Task: estimate the r2SCAN result for Li5PSe in P4/mmm.
Answer: C33 68.28 GPa, C44 47.78 GPa, polycrystalline Poisson's ratio ν (Hill average) 0.155, aggregate compressional wave velocity VP 6.223 km/s, polycrystalline transverse sound velocity 3.976 km/s and θD from elastic constants 523.4 K

Q: What does TASK give for O6Pb2SnZr in P4/mmm?
A: The onset of the high-absorption region (α ≥ 10/μm) is 4.814 eV, the R at 589 nm is 14.80 %, the index of refraction n for 589 nm light is 2.251, the imaginary part of the refractive index at 589 nm is 0.000, the index of refraction n for 193 nm light is 2.328 and the imaginary part of the refractive index at 193 nm is 1.252.

Task: estimate the TASK result for Pb2SSn2Te3 in Pmmm (remark: doubtful).
Answer: mh* (harmonic average over directions) 0.065 m0

Q: What does PBEsol give for AlN2Sc in Cm?
A: The ΔHf is -1.63 eV/atom.

Task: estimate the MACE-MPA-0 (machine-learned potential) result for As2BiY3 in P-3m1 (P3m1-ordered, unlike-pair fraction 33%).
Answer: GH 38.10 GPa, Young's modulus (Voigt–Reuss–Hill average) 95.81 GPa, C11 109.4 GPa, C12 33.18 GPa, C13 50.52 GPa and C33 105.8 GPa

Experiment gives BrLi (Fm-3m) a band gap of 7.9 eV.
Task: estimate the GW (G0W0 from PBE) result for wurtzite BrLi.
Answer: calculated minimum direct band gap 7.348 eV

Q: What does MACE-MPA-0 (machine-learned potential) give for ZrIrGa5 in P4/mmm?
A: The bulk modulus K is 118 GPa.

Q: What does r2SCAN give for CaO6PbSn2 in Pmm2 (pressurized to 3 GPa)?
A: The calculated Eg is 2.44 eV.

Task: estimate the r2SCAN result for HgO10V4 in Amm2 (in the V4ZnO10 lattice).
Answer: total magnetic moment per atom 0.13 μB/atom

Task: estimate the r2SCAN result for AsCdSbSn in Cc (uniaxially strained by +2% along [001], zero transverse strain).
Answer: mean nearest-neighbour distance 2.710 angstrom, distance from arsenic to the closest atom in its first coordination shell 2.663 angstrom and distance from As to its farthest first-shell neighbor 2.682 angstrom

Task: estimate the HSE06 result for O2Sr2Te2Zr in I4/mmm.
Answer: volume 23.2 Å3/atom

Task: estimate the PBEsol result for OTi2Zr2 in P4/mmm ((110) biaxial strain, ε = -0.8%).
Answer: density of states N(E) averaged over approximately EF ± 0.2 eV 1.114 states/eV per atom, energy relative to the unstrained structure 1.641 meV per atom and average in-plane stress (tensile positive) -1.867 GPa

Q: What does PBEsol give for Mg3NbAu4 in P4/mmm (+2% biaxial strain in the (001) plane)?
A: The volume is 17.3 Å3/atom.

Task: estimate the PBEsol result for NaTbSe2 in R-3m (-1.5% biaxial strain in the (11-20) plane).
Answer: maximum local spin moment 5.759 μ_B, energy relative to the unstrained structure 3.132 meV per atom and average in-plane stress (tensile positive) -1.295 GPa

Q: What does r2SCAN give for HfCoIn5 in P4/mmm?
A: The ΔHf is -0.07 eV/atom.

Task: estimate the LDA result for GeO8SiSr4 in Cmmm (remark: doubtful: it includes the strain energy of another functional's geometry).
Answer: ΔHf -3.02 eV/atom

Task: estimate the PET-MAD-S 1.6 (machine-learned potential) result for LiTlGeF6 in F-43m.
Answer: GH 6.32 GPa, Young's modulus (Voigt–Reuss–Hill average) 17.92 GPa, C11 36.01 GPa, C12 35.62 GPa, C44 20.15 GPa and polycrystalline Poisson's ratio ν (Hill average) 0.416

Task: estimate the r2SCAN result for RbRuS2 in C2/c (pressurized to 3 GPa).
Answer: volume 23.7 Å3/atom

Task: estimate the v2-sregTM result for Co2GaTa in P4/mmm.
Answer: density of states N(E) averaged over approximately EF ± 0.2 eV 0.428 states/eV per atom, average Fermi velocity 3.190 10⁵ m/s, spin polarisation in the vicinity of the Fermi level 93.03 % and maximum local spin moment 1.052 μ_B

Q: What does PBEsol give for CaO6Pb2Ti in F-43m?
A: The volume is 13.2 Å3/atom.

Task: estimate the HSE06 result for Ga2N6Na3Sc3 in P-6.
Answer: calculated minimum direct band gap 1.031 eV

Q: What does r2SCAN+D3(BJ) give for Br2COS in P21/c (remark: without LO-TO splitting)?
A: The highest phonon wavenumber at q = 0 (without LO–TO splitting) is 1831 cm-1.

When Ta2C (P-3m1) is measured, the volume is 13.77 Å³/atom (293 K, diffraction).
Q: What does PBEsol give for Ta2C in I4/mcm?
A: The volume is 12.7 Å3/atom.

Q: What does r2SCAN+D3(BJ) give for C2H6Hg in P21/c?
A: The calculated minimum direct band gap is 4.600 eV.